Mg2TiNb2In (Cm), 2 + 2 superlattice; PET-OMat-S (machine-learned potential); V/N: 19.8 Å3/atom
Pb5SnS6 (#123); optPBE-vdW; V/N: 27.1 Å3/atom
ZrNbFe (#123), periodic 1/1 multilayer; MACE-MPA-0 (machine-learned potential); V/N: 17.0 Å3/atom
Sc4CoZnGa2 (#166); SevenNet-0 (machine-learned potential); V/N: 17.9 Å3/atom
Ag2SnAsP (#13), periodic 2/2 multilayer; SevenNet-0 (machine-learned potential); V/N: 21.6 Å3/atom
PtAuAl (#65), periodic 1/1 multilayer; optPBE-vdW; V/N: 16.1 Å3/atom
TiTaRe2Mo2 (#44), periodic 1/1 multilayer; PET-OMAD-S (machine-learned potential); V/N: 16.2 Å3/atom
IrSiP (#31); r²SCAN; V/N: 15.2 Å3/atom
CsAuHgSe2 (Cmme); PET-OMat-S (machine-learned potential); V/N: 34.2 Å3/atom
ZrS (#194); GGA-PBEsol; V/N: 17.1 Å3/atom [measured: ZrS (P4/nmm): volume 19.88 Å³/atom (diffraction)]
Al2SbAs (#65), periodic 1/1 multilayer; r2SCAN+D4; V/N: 27.0 Å3/atom
Ta3Ti3Ge2 (R-3), 2 + 2 superlattice; PET-MAD-S 1.6 (machine-learned potential); V/N: 16.4 Å3/atom
Pb3SnTe4 (C2/m); GGA-PBEsol; V/N: 32.9 Å3/atom
GeS2 (#122); TPSSh; V/N: 23.5 Å3/atom [measured: volume 22.88 Å³/atom (diffraction)]
Ti2CuAl3 (P-6m2); GGA-PBEsol; V/N: 15.1 Å3/atom
MnMoIr6 (#187), periodic 1/1 multilayer; PET-OMat-S (machine-learned potential); V/N: 14.3 Å3/atom